2H-CuScO2 [P63/mmc] | HSE06 | calculated least direct gap: 3.74 eV [experiment: CuScO2 (3-layer polytype, R-3m): optical gap = 3.88 eV (powder, UV-vis absorption spectra)]
CaBi2Ta2O9 [I4/mmm] | HSE06 | calculated least direct gap: 4.19 eV | calculated band gap with spin-orbit coupling: 3.23 eV